DFT results

[optB88-vdW] SnS2 [P63/mmc, hexagonal]: E − E(P63mc) = 273.4 meV/atom
[r2SCAN+D3(BJ)] monoclinic Bi2Pd, initially C2/m: unit-cell edge length a = 12.73 Å, unit-cell edge length b = 4.268 Å, unit-cell edge length c = 5.681 Å, crystal density = 11.59 g/cm³, average nearest-neighbor distance = 2.846 Å, interaxial angle β in the conventional cell = 103.2 deg; vs lab value: a = 12.74, b = 4.25, c = 5.665 Å (X-ray diffraction, on the paper's own axes), density 11.65 g/cm³ (α, X-ray density)
[revTPSS] ordered AlP0.5Sb0.5 [R3m, rhombohedral], (0001) plane strained biaxially by +1%: volume per atom = 25.1 A^3/atom
[DFT (r2SCAN)] AgPt3Au2 [C2, monoclinic], (001) plane strained biaxially by +1.6%: maximum distance from Ag to its first-shell neighbors = 2.968 Å, strain component in the direction normal to (001) = -1.714 %
[DFT (PBEsol)] ordered CuIn0.5Al0.5O2 [C2/m, monoclinic]: formation enthalpy = -1.60 eV atom⁻¹
[DFT (r2SCAN)] FeCo4Ni [P3m1], +1% biaxial strain in the (0001) plane, other dimensions held: density of states within about 0.2 eV of the Fermi energy = 0.651 states/eV per atom, spin polarization P close to the Fermi level = -61.08 %, maximum spin magnetic moment on a single atom = 2.737 Bohr magnetons
[optB88-vdW] NiPt [R-3m, rhombohedral], at p = 1.5 GPa: net spin moment = 0.49 Bohr magnetons per atom; vs lab value: NiPt (disordered, Fm-3m) at ambient pressure: saturation moment per atom 0.25 μB (disordered, vibrating sample magnetometer)
[DFT (r2SCAN)] wolframite-type ScTaO4, -1.5% uniaxial strain parallel to [001] (remark: doubtful): reciprocal of the direction-averaged inverse hole effective mass = 2.780 m₀
[DFT (PBE)] AuZn2Ge2 [Ccc2, orthorhombic]: crystal density = 8.427 g/cm³, average nearest-neighbor distance = 2.643 Å, unit-cell edge length a = 5.013 Å, unit-cell edge length b = 11.36 Å, unit-cell edge length c = 6.548 Å, average distance from the Ge site to its 5 nearest neighbors = 2.691 Å
[r2SCAN+rVV10] RbOs2S6 [Fd-3m]: volume per atom = 23.8 A^3/atom
[LAK] In2AlGaSb3As [Amm2]: calculated bandgap = 0.19 eV
[DFT (PBE)] BiRuO3 [R3m, rhombohedral]: volume per atom = 13.4 A^3/atom
[DFT (PBEsol)] Al2AsN [Cm, monoclinic], (010) plane strained biaxially by -0.5%: density of states within about 0.2 eV of the Fermi energy = 0.024 states/eV per atom, strain energy = 0.377 meV/atom, half-trace of the in-plane stress tensor (compression negative) = -0.805 GPa
[HSE06@PBE] Ga4Al2P5As [Cm], +1% biaxial strain in the (001) plane: calculated smallest valence-to-conduction band gap at the same k-point = 2.079 eV
[HSE06@PBE] ordered W0.25Mo0.75O3 [Pm, monoclinic], -0.75% uniaxial strain parallel to [100]: calculated smallest valence-to-conduction band gap at the same k-point = 3.771 eV
[DFT (PBEsol)] Zr3NbN4 [Cmmm, orthorhombic]: unit-cell edge length a = 6.381 Å, unit-cell edge length b = 9.012 Å, unit-cell edge length c = 3.184 Å, crystal density = 7.665 g/cm³, average nearest-neighbor distance = 2.248 Å, minimum distance from N to its nearest neighbors = 2.242 Å
[PBE0@PBE] ordered RuGe0.75Si0.25 [R3, rhombohedral], (0001) plane strained biaxially by -1.5% (remark: doubtful: the step to a band edge, which was taken from another method's bands, may not hold here): calculated smallest valence-to-conduction band gap at the same k-point = 0.841 eV
[DFT (PBEsol)] Heusler TiFe2Sn [Fm-3m, cubic], -1.5% biaxial strain in (001), no Poisson relaxation: strain energy = 10.03 meV/atom, half-trace of the in-plane stress tensor (compression negative) = -7.942 GPa
[DFT (r2SCAN)] NbWS2Se2, sheet (remark: doubtful): E_vac − EF = 5.91 eV
[SevenNet-l3i5 (machine-learned potential)] Li2NbVO6 [R3, rhombohedral] (remark: without LO-TO splitting): highest-frequency Γ mode without LO–TO splitting = 755 cm-1
[DFT (PBEsol)] PdNi6Cu2Sn3 [P-3m1, trigonal], (0001) plane strained biaxially by -1.5%: strain component in the direction normal to (0001) = 1.173 %
[DFT (PBEsol)] NbZrC2 [P3m1, trigonal]: crystal density = 6.337 g/cm³, average nearest-neighbor distance = 2.148 Å, unit-cell edge length a = 3.702 Å, unit-cell edge length c = 18.38 Å, average distance from the Zr site to its 4 nearest neighbors = 2.236 Å
[PET-MAD-S 1.6 (machine-learned potential)] Hf2Rh [I4/mcm, tetragonal]: formation enthalpy = -0.62 eV atom⁻¹; vs lab value: Hf2Rh (Fd-3m): formation enthalpy -201 kJ/mol, or -0.693 eV per atom (give or take 0.016)
[DFT (PBEsol)] Fe3CoPt3Ni5 [Pmm2, orthorhombic], (001) plane strained biaxially by +1%: density of states within about 0.4 eV of the Fermi energy = 0.902 states/eV per atom, spin polarization P close to the Fermi level = -49.91 %, maximum spin magnetic moment on a single atom = 2.940 Bohr magnetons, strain energy = 2.335 meV/atom, half-trace of the in-plane stress tensor (compression negative) = 3.003 GPa